Computed values

| Crystal | Symmetry | Case | experimental value | Method | Remark | Result |
|---|---|---|---|---|---|---|
| CrGeTe3 (chromium germanium telluride) | - | nanosheet | - | LDA | - | CBM depth below vacuum 4.90 eV |
| CdZnV2O7 | C2 | - | - | AM05 | - | calculated direct band gap 2.496 eV |
| FeCsSe2O8 | P321, #150 | - | - | PBE+U | - | atomic volume 19.1 A^3/atom |
| NaK4Cl5 | C2/m, #12 | -1% biaxial strain parallel to (001) | - | PBE | - | electron effective mass m* 0.45 m_e |
| NbMoO5 | Amm2 | -0.75% biaxial strain in the (001) plane | - | PBE | - | calculated bandgap 0.00 eV |
| CaGeSn2O6 | P4/mmm, #123 | - | - | r2SCAN | doubtful | reciprocal of the direction-averaged inverse hole effective mass 1.187 m_e |
| CdAg2Au | P3m1, #156 | - | - | PBE | - | heat of formation -0.04 eV atom⁻¹ |
| WSTe | P3m1, #156 | - | - | r2SCAN+rVV10 | - | atomic volume 21.7 A^3/atom |
| GeSi2 | I-4m2, #119 | uniaxial strain ∥ [001]: -2% | - | GFN1-xTB (tight binding) | - | ΔE vs. the undeformed cell 2.237 meV/atom; uniaxial stress (tension positive) -1.543 GPa |
| Nb2AlLiO6 | Pmm2, #25 | under 2 GPa | - | PBEsol | - | DOS within ~0.2 eV of EF 0.416 states/eV per atom |
| SnO2 (tin dioxide) | P3_121, #152 | - | SnO2 (P42/mnm): volume = 11.91 Å³/atom (diffraction) | MACE-MPA-0 (machine-learned potential) | - | atomic volume 19.4 A^3/atom |
| Nb4Co7Cu | P2/m | +0.5% uniaxial strain along [001] | - | SevenNet-0 (machine-learned potential) | - | ΔE vs. the undeformed cell 0.123 meV/atom; uniaxial stress (tension positive) 0.603 GPa |